Q: What does PET-MAD-S 1.6 (machine-learned potential) give for tetragonal Pt3Cu2Hg3 (space group P4mm, tetragonal) (biaxial ε∥ = -1%, (001) plane)?
A: The ΔE vs. the undeformed cell is 1.143 meV per atom and the average in-plane normal stress (+ tensile, − compressive) is -1.101 GPa.

Q: What does PET-MAD-S 1.6 (machine-learned potential) give for tetragonal PbSiGe2 (space group P-4m2, tetragonal)?
A: The stiffness matrix element C44 is 34.39 GPa.

Q: What does DFT-LDA give for cubic Ag2SeBr6 (space group Fm-3m, cubic) (remark: without LO-TO splitting)?
A: The highest phonon wavenumber at q = 0 (without LO–TO splitting) is 249 cm^-1.

Task: estimate the PET-MAD-S 1.6 (machine-learned potential) result for rhombohedral Pb3PtS8 (space group R-3m, rhombohedral).
Answer: lowest ω_opt(Γ) (< 0 if imaginary) 45.93 cm^-1

Task: estimate the MEAM (force field) result for tetragonal MnCo7 (space group P4/mmm, tetragonal).
Answer: B0 193 GPa

Q: What does GGA-PBEsol give for orthorhombic Pb2Cd3S4Se (space group Imm2, orthorhombic) (biaxial ε∥ = -0.75%, (001) plane)?
A: The unit-cell edge length a is 4.210 angstrom, the b is 4.264 angstrom, the unit-cell parameter c is 32.20 angstrom, the mass density is 5.509 g/cm³, the mean nearest-neighbour (NN) spacing is 2.629 angstrom and the min. Pb–1NN distance is 2.807 angstrom.

Q: What does GGA-PBEsol give for rhombohedral LiNbF3 (space group R-3, rhombohedral)?
A: The mass density is 4.965 g/cm³, the mean nearest-neighbour (NN) spacing is 1.955 angstrom, the unit-cell edge length a is 4.672 angstrom, the unit-cell parameter c is 16.65 angstrom and the Nb-site bond length averaged over the 6 nearest neighbours is 2.180 angstrom.

Task: estimate the PET-OMat-S (machine-learned potential) result for monoclinic ZrMoPt4Si6 (space group Pm, monoclinic) (under uniaxial strain of +0.75% in the [001] direction).
Answer: volume per atom 15.7 Å3/atom

Q: What does PBE+D3(BJ) give for TiPt3SSe7 (space group P3m1)?
A: The unit-cell edge length a is 3.697 angstrom, the unit-cell parameter c is 20.40 angstrom, the mass density is 8.373 g/cm³ and the mean nearest-neighbour (NN) spacing is 2.511 angstrom.

Q: What does SevenNet-l3i5 (machine-learned potential) give for trigonal CsTlSnF6 (space group P3m1, trigonal)?
A: The formation energy per atom is -2.56 eV atom⁻¹.

Measurements on ZrO2 (P42/nmc) find a volume of 11.16 Å³/atom (diffraction).
Task: estimate the r²SCAN result for tetragonal zirconium dioxide (space group P4_2/nmc, tetragonal).
Answer: volume per atom 11.3 Å3/atom

Q: What does GGA-PBE give for monoclinic Mg2ScGa3O8 (space group Cm, monoclinic) (biaxial ε∥ = +0.75%, (001) plane) (remark: doubtful)?
A: The directional harmonic mean hole mass ⟨1/mh*⟩⁻¹ is 1.095 mₑ.

Task: estimate the GGA-PBE result for orthorhombic Ni3Cu3Sn2 (space group Pmm2, orthorhombic) (under uniaxial strain of +1.2% in the [001] direction).
Answer: unit-cell edge length a 4.336 angstrom, b 5.397 angstrom, unit-cell parameter c 4.698 angstrom, mass density 9.126 g/cm³, mean nearest-neighbour (NN) spacing 2.616 angstrom and min. Ni–1NN distance 2.577 angstrom

Task: estimate the GGA-PBEsol result for Ga3AlSb4 (space group Cm).
Answer: volume per atom 28.7 Å3/atom

Task: estimate the GFN1-xTB (tight binding) result for trigonal SnSi3C2Ge2 (space group P3m1, trigonal).
Answer: volume per atom 16.5 Å3/atom

Measurements on unstrained BN (P63/mmc) find a volume of 9.04 Å³/atom (diffraction).
Q: What does optB88-vdW give for h-boron nitride (space group P6_3/mmc, hexagonal) (under uniaxial strain of +1.5% in the [1-100] direction)?
A: The volume per atom is 9.1 Å3/atom.